DFT results

When SrAlP (P4/nmm) is calculated with PBE, the calculated band gap is 0.00 eV.

When alpha-silicon nitride (+3% biaxial strain in the (0001) plane) is calculated with r²SCAN0, the calculated band gap is 6.65 eV. Measurements on unstrained Si3N4 (P31c) find an optical gap of 5.6 eV (powder, diffuse reflectance edge).

When SnCO4 (C2/m) is calculated with r²SCAN, the calculated band gap is 2.06 eV.

When BaSrZr2O6 (P4/mmm) (at 12 GPa) is calculated with GW (G0W0@PBE), the calculated band gap is 4.88 eV.